Compound	Symmetry	Method	Volume per atom [Å3/atom]	observed
BaZn2Si2O7	Cmcm	r2SCAN	14.1	BaZn2Si2O7 (Cmc21): volume 13.93 Å³/atom (diffraction)
AgTi2	I4/mmm, tetragonal	r2SCAN	17.1	-
zinc peroxide	Pa-3, cubic	SevenNet-l3i5 (machine-learned potential)	10.1	-
Cd3HgBeSTe4	Pm	PET-OMAD-S (machine-learned potential)	29.8	-